Computed values

Within PET-MAD-S 1.6 (machine-learned potential), PbZrO3 [Amm2, orthorhombic] (+1.5% biaxial strain in the (100) plane) is found to have an energy difference ΔE with respect to the unstrained lattice of 4.782 meV atom⁻¹ and an average in-plane stress (tensile positive) of 3.304 GPa.

Within rev-vdW-DF2, zinc-blende GaN [F-43m, cubic] (remark: without LO-TO splitting) is found to have a top zone-centre optical mode of 528 cm-1. When it is measured, the highest zone-centre phonon is 552 cm⁻¹.

Within PBEsol, CdMnTe2 [I-42d, tetragonal] (remark: not the ground state) is found to have a net spin moment of 1.25 μ_B/atom.

Within PBEsol, YInAlN3 [I4mm] is found to have an a-axis lattice constant of 3.297 Å, a c-axis length of 13.30 Å, a crystal density of 6.266 g/cm3 and an average nearest-neighbor distance of 2.091 Å.

rutile HfO2 [P4_2/mnm, tetragonal] was studied in RPBE, where its volume equals 13.0 Å3/atom. Experiment gives HfO2 (P21/c) a volume of 11.53 Å³/atom (diffraction).

WReSe4 [P-6m2, hexagonal] was studied in PBE+D3(BJ), where its volume equals 19.6 Å3/atom.

zinc-blende ZnSe [F-43m, cubic] (-1% uniaxial strain along [111]) was studied in MACE-MPA-0 (machine-learned potential), where its volume equals 23.6 Å3/atom. Measurements on unstrained ZnSe (F-43m) find a volume of 22.76 Å³/atom (diffraction).

Within PBEsol, ordered SrW0.5Mo0.5O3 [Fm-3m, cubic] is found to have a N(E) within ~0.2 eV of EF of 0.334 states/eV per atom.

Cu2PbO2 [C2/c] (+4.5% shear strain between [100] and [010]) was studied in PBE, where its conduction-band effective mass equals 0.44 mₑ.

Within LDA, KLaTi2O6 [P4/mmm] (-2% biaxial strain in the (001) plane) is found to have an energy difference ΔE with respect to the unstrained lattice of 12.76 meV atom⁻¹ and an average in-plane stress (tensile positive) of -8.878 GPa.

Ba2ZrNbO6 [P4/mmm, tetragonal] (+2% uniaxial strain along [100], other dimensions held) was studied in PBE, where its average nearest-neighbor distance equals 2.250 Å, its smallest first-neighbour distance of oxygen equals 2.038 Å and its maximum distance from O to its first-shell neighbors equals 2.142 Å.

Mg3ZnS4 [C2/m] (+1.2% biaxial strain in the (010) plane) was studied in r2SCAN, where its volume equals 17.5 Å3/atom.

Within PBE, In3PAsBi [Pm, monoclinic] (-1.6% biaxial strain in the (001) plane) is found to have an energy difference ΔE with respect to the unstrained lattice of 4.554 meV atom⁻¹ and an average in-plane stress (tensile positive) of -1.459 GPa.

ordered Ge0.5Si0.5O2 [P6_3, hexagonal] (at 3 GPa) was studied in PBEsol, where its volume equals 15.3 Å3/atom.

Na3As [Fm-3m, cubic] (-1.5% uniaxial strain along [110]) was studied in GW (G0W0 from PBE), where its calculated direct band gap equals 0.725 eV.

Within PBE+U, TlMnTaO4 [P4_322, tetragonal] is found to have a highest spin moment of any atom of 4.630 μB.

Within r2SCAN, Ba2TiSnO6 [P4/mmm] (at 3 GPa) (remark: doubtful) is found to have a conduction-band effective mass of 0.73 mₑ.

PdSe2 [Pa-3] was studied in PBEsol, where its bulk modulus B0 equals 95 GPa.

Within WC, CuTaCo2 [P4/mmm, tetragonal] is found to have a net spin moment of 0.00 μ_B/atom.

orthorhombic MgSiN2 (+1.2% biaxial strain in the (010) plane) was studied in PBE+D3(BJ), where its energy difference ΔE with respect to the unstrained lattice equals 2.570 meV atom⁻¹ and its average in-plane stress (tensile positive) equals 3.434 GPa.

Within revTPSS, Ge3N4 [I-43d, cubic] (remark: doubtful: it includes the strain energy of another functional's geometry) is found to have an E_f of 0.05 eV per atom. In the lab, Ge3N4 (phase not stated) shows a formation enthalpy of -65.3 kJ/mol (298 K).

Within PET-MAD-S 1.6 (machine-learned potential), K2SnBr3I3 [Fmm2, orthorhombic] is found to have a softest optical mode frequency at q = 0 (negative if unstable) of -39.01 cm-1.

Within PBEsol, CuTaS3 [Pnma, orthorhombic] (+2% biaxial strain in the (001) plane) is found to have a conduction-band effective mass of 1.05 mₑ.

Within PET-OMat-S (machine-learned potential), Ta2NbCN2 [Pm, monoclinic] is found to have a volume of 11.8 Å3/atom.